First-principles data

Hf2RuTiO8 (C222) | HSE | largest spin moment on one atom 1.212 μB
CuZnInSb₂ (Pmmm) | GGA-PBE | lattice constant a 3.138 Å | lattice constant b 3.947 Å | lattice constant c 9.551 Å | density 6.840 g/cm³ | mean distance to the nearest neighbour 2.765 Å | shortest distance from In to its first shell of neighbours 3.122 Å
InGaO₃ II | HSE | theoretical smallest direct gap 3.479 eV [experiment: InGaO3 (β-Ga2O3 type, C2/m): band gap = 3.3 eV (approximate)]
antifluorite Mg₂Sn, at 1 GPa | GGA-PBE | volume 26 Å³/atom [experiment: Mg2Sn (Fm-3m) at ambient pressure: volume = 25.73 Å³/atom (diffraction)]